Simulation summary

Calculations on GaB3N2As2 [Pmm2] with GW (G0W0 from r²SCAN) yield a calculated minimum direct energy gap of 0.483 eV.

Calculations on Pt3Ni3PdSi2 [I-4m2] (at 6 GPa) with GGA-PBEsol yield a V/N of 14.1 Å³/atom.

Calculations on Ge1 Lu1 [Cmcm] with LDA yield a V/N of 19.8 Å³/atom.

With GGA-PBEsol, we obtain for Mg2AgAu3Cu10 [Cm] a calculated band-gap energy of 0.00 eV.

With GGA-PBEsol, we obtain for Ba3 Pd8 Pt1 [R$\bar{3}$m] a single-crystal elastic constant C33 of 174.4 GPa, a single-crystal elastic constant C44 of 39.57 GPa, a ν$_H$ of 0.351, a polycrystalline longitudinal elastic wave velocity v$_l$ of 3.892 km s⁻¹, a shear sound speed (polycrystalline) of 1.864 km s⁻¹ and a θ$_D$^el of 231.4 K.

With LDA, we obtain for Ti2SnS3Se3 [P3m1] (-0.5% uniaxial strain along [1-100]) a near-Fermi-level density of states (DOS, window half-width ≈ 0.2 eV) of 0.191 states/eV per atom.

With GGA-PBEsol, we obtain for LaPtPdIn2 [P4/nmm] (+1.5% shear strain between [110] and [001]) an energy relative to the unstrained structure of 0.469 meV atom⁻¹ and a shear stress component of 0.434 GPa.

Calculations on Se3 Zr1 [P2$_1$/m] (sheared by +1.5% between the [010] and [100] axes) with rev-vdW-DF2 yield an energy relative to the unstrained structure of 0.398 meV atom⁻¹ and a shear stress component of 0.352 GPa.

With GGA-PBEsol, we obtain for Al1 La2 O6 Y1 [R$\bar{3}$] a V/N of 12.9 Å³/atom.

With rev-vdW-DF2, we obtain for β-GaS (uniaxial [11$\bar{2}$0] strain of +0.75%) a m$_e$* of 0.18 m0.

Calculations on TiPt7 [I4/mmm] with LDA yield a near-Fermi-level density of states (DOS, window half-width ≈ 0.2 eV) of 0.952 states/eV per atom.

Calculations on Ga1 Y1 [Cmcm] (uniaxial [100] strain of +1%) with PET-OMAD-S (machine-learned potential) yield a V/N of 23.2 Å³/atom. As measured, unstrained Ga1 Y1 (Cmcm) has a volume of 23.79 Å³/atom (diffraction).

Calculations on Mg6Pt2Ag [P-3m1] with MACE-MPA-0 (machine-learned potential) yield a formation enthalpy of -0.50 eV per atom.

Calculations on Bi1 Cu1 In1 Ni3 [P$\bar{6}$m2] with GGA-PBEsol (remark: doubtful: the cell is unstable against strain in DFT) yield a single-crystal elastic constant C11 of 143.4 GPa, a single-crystal elastic constant C12 of 201.8 GPa, a single-crystal elastic constant C13 of 66.93 GPa, a single-crystal elastic constant C33 of 252.1 GPa and a single-crystal elastic constant C44 of 7.68 GPa.

With SCAN, we obtain for AlBSb2 [R3m] a near-Fermi-level density of states (DOS, window half-width ≈ 0.2 eV) of 0.037 states/eV per atom.

With GGA-PBEsol, we obtain for C2 Mo1 Si1 [P$\bar{4}$m2] (P = 7.5 GPa) a near-Fermi-level density of states (DOS, window half-width ≈ 0.2 eV) of 0.668 states/eV per atom and an average Fermi velocity of 3.951 10⁵ m/s.

Calculations on V5CoSi2 [P-4m2] (+2.4% uniaxial strain along [110]) with r²SCAN yield a V/N of 12.5 Å³/atom.

Calculations on Cr1 Ni6 W1 [Pmm2] with GGA-PBEsol yield a calculated band-gap energy of 0.00 eV.

With r²SCAN, we obtain for Ag2 Ga1 Pt1 Sc4 [R$\bar{3}$m] a formation enthalpy of -0.68 eV per atom.

Calculations on ordered Ga$_{0.875}$Al$_{0.125}$Te$_{0.25}$Se$_{0.75}$ [P3m1] (uniaxial [1$\bar{1}$00] strain of +1%) with r²SCAN+D3(BJ) yield an average transverse strain of -0.238 %.

Calculations on S1 Sb3 Sc1 Se4 Te1 [Pm] (P = 1.5 GPa) with HSE06+D3 yield a unit-cell edge length a of 6.946 angstrom, a unit-cell parameter b of 3.940 angstrom, a unit-cell parameter c of 9.802 angstrom, a density ρ of 5.647 g cm⁻³, an average distance from each atom to its closest neighbor of 2.672 angstrom and a shortest bond length from Sc to its first coordination sphere of 2.707 angstrom.

With r²SCAN, we obtain for Ge4 Hf2 Ni4 Ti1 [Immm] (uniaxial [010] strain of +1.6%) a unit-cell edge length a of 3.859 angstrom, a unit-cell parameter b of 6.517 angstrom, a unit-cell parameter c of 12.69 angstrom, a density ρ of 9.678 g cm⁻³, an average distance from each atom to its closest neighbor of 2.459 angstrom and a shortest bond length from Ge to its first coordination sphere of 2.350 angstrom.

Calculations on C$_8$H$_{18}$As$_2$O$_4$ [C2/m] with PET-MAD-S 1.6+D3(BJ) (machine-learned potential) yield a V/N of 10.7 Å³/atom.

With GGA-PBEsol, we obtain for Cs1 Na2 O4 V1 [I$\bar{4}$2m] a B$_0$ of 44 GPa.